DFT results

According to DFT-r2SCAN, BaPtNi intermetallic (space group Imma, #74) has a unit-cell parameter a of 5.496 Å, a unit-cell parameter b of 5.614 Å, a cell length c of 7.628 Å, a mass density of 11.04 g/cm^3, an average nearest-neighbor distance of 2.876 Å and an average distance from Ba to its 16 nearest neighbors of 3.262 Å.
At the DFT-r2SCAN level, Ge6SiC (space group R3m, #160) (-0.5% uniaxial deformation along [0001]) shows a unit-cell parameter a of 3.824 Å, a cell length c of 37.22 Å, a mass density of 5.029 g/cm^3, an average nearest-neighbor distance of 2.244 Å, a shortest Si nearest-neighbour distance of 1.885 Å and a maximum first-shell bond length around silicon of 1.885 Å.
According to DFT-r2SCAN, Cd3ZnS4 (space group P3m1) has a lowest optical phonon frequency at Γ (imaginary shown as negative) of 34.61 cm^-1, a κ_l,avg (300 K) of 8.203 W/m·K, a lattice thermal conductivity perpendicular to the c axis at 300 K of 8.491 W/m·K, a lattice thermal conductivity parallel to c (300 K) of 7.627 W/m·K and an average lattice thermal conductivity of the isotopically pure crystal at 300 K of 8.511 W/m·K.
According to mBEEF, HgBiSb (mercury bismuth antimonide) (space group P3m1, #156) has an average DOS within approximately ±0.4 eV of the Fermi level of 0.339 states/eV per atom and a ΔE_mix vs. P-3m1 HgSb2 and P-3m1 HgBi2 of 2.211 meV/atom.
According to DFT (LDA), KNaO (potassium sodium oxide) (space group Cmce, #64) has an electron effective mass of 0.36 m₀.
According to r2SCAN+SOC, Ta3Mo2Rh intermetallic (space group P4/mmm, #123) has an average DOS within approximately ±0.4 eV of the Fermi level of 0.604 states/eV per atom.
According to SevenNet-0 (machine-learned potential), TaNbW2C2 (tantalum niobium tungsten carbide) (space group Pm, #6) has a ΔE_f of -0.36 eV per atom.
According to optPBE-vdW, HfZrSi2O8 (space group I-4, #82) (-1.2% (001) biaxial strain) has a calculated electronic band gap of 4.34 eV.
At the SevenNet-0 (machine-learned potential) level, Mg2SiTe4 (space group I-42m, #121) (remark: doubtful: it relaxed to a cell whose proportions differ from the given one's by over 8%) shows a Hill shear modulus of 10.67 GPa, a VRH Young's modulus of 27.89 GPa, a single-crystal elastic constant C11 of 32.04 GPa, a single-crystal elastic constant C12 of 17.90 GPa, a single-crystal elastic constant C13 of 20.04 GPa and a single-crystal elastic constant C33 of 37.24 GPa.
At the HSEsol level, Cs2RbMg3H9 (space group R-3m) shows an average volume per atom of 15.6 Å^3/atom.
According to MACE-MPA-0 (machine-learned potential), Hf2Ti2Ru intermetallic (space group R-3m, #166) (remark: without LO-TO splitting) has a highest-frequency Γ mode without LO–TO splitting of 184 cm^-1.
According to DFT-r2SCAN, RbBC (space group P63/mmc) has an average volume per atom of 12.9 Å^3/atom.
According to DFT-r2SCAN, Ga2PSb (space group R3m, #160) (+1.2% uniaxial deformation along [0001]) has an average DOS within approximately ±0.2 eV of the Fermi level of 0.020 states/eV per atom, a ΔE vs. the undeformed cell of 1.427 meV/atom and an axial stress under uniaxial loading (tensile positive) of 1.560 GPa.
At the DFT-PBEsol level, V4CrFe intermetallic (space group P4/mmm, #123) (-1% (001) biaxial strain) shows an average DOS within approximately ±0.2 eV of the Fermi level of 0.653 states/eV per atom, a ΔE vs. the undeformed cell of 3.286 meV/atom and an avg. in-plane stress (+ = tension) of -4.464 GPa.
According to DFT-PBEsol, InGa3P2As2 (space group R3m, #160) has an average volume per atom of 22.7 Å^3/atom.
According to PET-OMat-S (machine-learned potential), InAl5P4As2 (space group P3m1, #156) (remark: without LO-TO splitting) has a highest-frequency Γ mode without LO–TO splitting of 447 cm^-1.
At the r2SCAN+D3(BJ)-ATM level, RhPd5 (space group P4/mmm) (-3% biaxial strain in the (100) plane) shows an average volume per atom of 14.3 Å^3/atom.
According to rVV10, HfV2S2Se4 (space group P3m1, #156) has an incompressibility of 40 GPa.
According to SG4, orthorhombic VIr (-0.5% uniaxial deformation along [100]) (remark: without LO-TO splitting) has a highest-frequency Γ mode without LO–TO splitting of 344 cm^-1.
At the DFT-PBEsol level, Hf5ZrO6 (hafnium zirconium oxide) (space group P-6, #174) (+4.5% [1-100]/[0001] shear strain) shows an average DOS within approximately ±0.4 eV of the Fermi level of 0.069 states/eV per atom, a ΔE vs. the undeformed cell of 11.38 meV/atom and a shearing stress of 6.569 GPa.
According to SevenNet-0 (machine-learned potential), AgTlGeF6 (space group P312) has an incompressibility of 21 GPa.
According to HSE12, VTa3 intermetallic (space group P4/mmm, #123) has an average DOS within approximately ±0.2 eV of the Fermi level of 1.118 states/eV per atom and a mean magnitude of the group velocity on the Fermi surface of 5.816 10⁵ m/s.
At the PET-MAD-S 1.6 (machine-learned potential) level, WZ AlAs (-1.2% uniaxial deformation along [0001]) shows a κ_l,avg (300 K) of 89.48 W/m·K, a lattice thermal conductivity perpendicular to the c axis at 300 K of 89.27 W/m·K, a lattice thermal conductivity parallel to c (300 K) of 89.91 W/m·K and an average lattice thermal conductivity of the isotopically pure crystal at 300 K of 89.48 W/m·K. As measured, unstrained AlAs (F-43m) has a thermal conductivity of 84 W/(m K) (bulk, approximate value). As measured, unstrained AlAs (sphalerite, F-43m) has a thermal conductivity of 84 W/(m K) (300 K). As measured, unstrained AlAs (zincblende, F-43m) has a thermal conductivity of 91 W/(m K) (298 K).
At the DFT (LDA) level, Na2InGaSe4 (sodium indium gallium selenide) (space group I-4, #82) (under 1.5 GPa) (remark: doubtful: it relaxed to a cell whose proportions differ from the given one's by over 8%; without LO-TO splitting) shows a highest-frequency Γ mode without LO–TO splitting of 271 cm^-1.
At the DFT-r2SCAN level, ZrAuZn4 intermetallic (space group P6/mmm, #191) ((11-20) in-plane biaxial strain of +1.6%, no out-of-plane cell relaxation) (remark: without LO-TO splitting) shows a highest-frequency Γ mode without LO–TO splitting of 214 cm^-1.
At the revTPSS level, LiNiP (lithium nickel phosphide) (space group P4/nmm, #129) (using the RhNiP cell parameters) shows an average DOS within approximately ±0.2 eV of the Fermi level of 0.658 states/eV per atom.
At the DFT-PBEsol level, ZnS (space group R3m) (+4.5% biaxial strain in the (0001) plane) (remark: without LO-TO splitting) shows a highest-frequency Γ mode without LO–TO splitting of 325 cm^-1. In experiments on unstrained ZnS (F-43m), the highest zone-centre phonon is 276.9 cm⁻¹ (inelastic neutron scattering at room temperature).
At the DFT-PBEsol level, MnCoPtNi intermetallic (space group Pmmm, #47) (-1.5% (001) biaxial strain) shows a lowest optical phonon frequency at Γ (imaginary shown as negative) of 150.1 cm^-1.
At the rVV10 level, Ge2S2SeTe (space group P3m1, #156) shows a mass density of 4.906 g/cm^3, an average nearest-neighbor distance of 2.619 Å, a unit-cell parameter a of 3.572 Å, a cell length c of 12.74 Å and a ⟨d_NN⟩ (Ge site, 6-fold coordination) of 2.690 Å.
According to DFT (LDA), Zr3HfCu2 intermetallic (space group P4/mmm, #123) has an average DOS within approximately ±0.2 eV of the Fermi level of 0.976 states/eV per atom.
According to DFT-PBEsol, PdNi3Si2 (space group P4mm) has an in-plane ρλ product of 23.33 10⁻¹⁶ Ω m², a (ρλ)_c of 31.57 10⁻¹⁶ Ω m², a ν_VRH of 0.355, a longitudinal sound speed in the polycrystalline material of 6.102 km/s, a polycrystalline transverse sound velocity of 2.891 km/s and a Debye temperature Θ_D from the average sound velocity of 424.9 K.
According to vdW-DF-C09, PdCu4 intermetallic (space group I4/m, #87) has an average volume per atom of 12.0 Å^3/atom. Experiment gives PdCu4 (P42/m) a volume of 12.44 Å³/atom (diffraction).